Simulation summary

HSE06 gives arsenic on the sulfur site (site 4 of 7) in ordered InSe₀.₁₂₅S₀.₈₇₅ (Pm) (site fraction 1/14) (remark: doubtful: it includes the strain energy of another functional's geometry) a substitution energy of 2.09 eV.
r²SCAN gives a neutral Mg vacancy (next to 2 Bi and 10 Mg) in Mg14MnBi (P-6m2) (32-atom cell) a density of states within about 0.4 eV of the Fermi level of 0.431 states/eV per atom, a spin polarisation near the Fermi level of -9.84 %, a net spin moment of the cell of 7.889 μB and a largest spin moment on one atom of 4.381 μB.
LDA gives the (100) face of Y-Rh-Sn compound Y₂RhSn (P2₁/m) (5.8-Å-thick slab) a calculated band gap of 0.00 eV.
CAM-B3LYP predicts that tungsten on the hafnium site in hafnium telluride (HfTe₅) (Cmcm) (site fraction 1/6) (remark: doubtful) has a calculated widest gap near the Fermi level of 1.684 eV, a calculated gap between filled and empty levels of 1.684 eV and a net spin moment of the cell of 2 μB. As measured, undoped HfTe5 (Cmcm) has a band gap of 0.03 eV (single crystal, 185 K, ARPES).
PBEsol predicts that the TaMoSi₂C₄ (112̄0) surface (P3m1) (6.3-Å-thick slab) has a work function of 4.56 eV.
mBEEF gives bismuth on the tin site in aluminum tin tungsten oxide (Al₂SnWO₈) (Cm) (site fraction 1/4) (remark: doubtful: it includes the strain energy of another functional's geometry) a substitution energy of 3.10 eV.
rVV10 predicts that the L12 ScRh₃ (111) surface (6.7-Å-thick slab) (remark: doubtful: it includes the strain energy of another functional's geometry) has a surface energy of 2.10 J/m2.
HSE06 predicts that HfMoCN (P31m) has a density of states within about 0.4 eV of the Fermi level of 0.329 states/eV per atom, a shear modulus (Hill average) of 122.1 GPa, a Young's modulus (Hill average) of 317.6 GPa, an elastic constant C11 of 402.6 GPa, an elastic constant C12 of 223.8 GPa and an elastic constant C13 of 146.7 GPa.
PBEsol predicts that the Mg-Y compound MgY₂ (P4/mmm) has a density of states within about 0.4 eV of the Fermi level of 1.252 states/eV per atom.
SevenNet-0 (machine-learned potential) gives ordered Mg₀.₇₅Cd₀.₂₅B₂ (P6/mmm) a shear modulus (Hill average) of 55.07 GPa, a Young's modulus (Hill average) of 147.7 GPa, an elastic constant C11 of 365.5 GPa, an elastic constant C12 of 148.4 GPa, an elastic constant C13 of 67.27 GPa and an elastic constant C33 of 193.1 GPa.
PBEsol gives TiSe₂O₆ (P2₁/c) an onset of strong absorption (10 per μm) of 2.911 eV, a reflectance at 589 nm of 18.39 %, a refractive index at 589 nm of 2.502, an extinction coefficient at 589 nm of 0.000, a refractive index at 193 nm of 1.845 and an extinction coefficient at 193 nm of 1.232.
r²SCAN predicts that a neutral vacant gold site in cesium gold bromide (Cs₄AuBr₃) (Cmmm) (calculated in a cell of 32 atoms) has a net spin moment of the cell of 1 μB and a largest spin moment on one atom of 0.022 μB.